Computed values

Cd2AsCl (space group P3m1), (11-20) face, slab thickness = 8.9 Å by WC → VBM depth below vacuum 5.18 eV
GaAlO3 (space group Pmn21), (100) surface, 6.1 Å film by PBE (remark: doubtful: the cells may differ in a second way, such as a distortion that only some of them made, so their differences needn't come from the stated change) → VBM depth below vacuum 6.89 eV
BiPTa2O4S4 (space group Cm), two-dimensional structure, 1 ML by PBE (remark: doubtful) → VBM depth below vacuum 6.32 eV
ZnSe, (1 1 0) face, slab thickness = 11.9 Å by PBE → VBM depth below vacuum 5.65 eV [experimental value: ionisation energy = 6.82 eV ((110) face)]